DFT results

CdZn5S3O3 (No. 156) was studied in LDA, where its highest zone-centre vibration of the computed cell equals 551.8 cm⁻¹ and its energy of mixing from CdZn5O6 and CdZn5S6 in the P3m1 structure equals 104.0 meV/atom.

Within PBE+D3(BJ), Sb2S3 (antimony trisulfide) (No. 62) is found to have a lattice constant a of 11.15 Å, a lattice constant b of 3.839 Å and a lattice constant c of 10.92 Å. In experiments on Sb2S3 (Pnma), a = 11.299, b = 3.831, c = 11.227 Å (diffraction, on the paper's own axes).

A neutral Br-site vacancy (V_Br) in ordered KBr0.5Cl0.5 (No. 123) (32-atom cell, from the pure elements) was studied in PET-OMat-S (machine-learned potential), where its formation energy equals 3.57 eV.

Within LDA, the (010) surface of orthorhombic BaCl2 (Pnma) (9.4 Å film) (remark: doubtful: it includes the strain energy of another functional's geometry) is found to have a surface energy of 0.38 J/m2.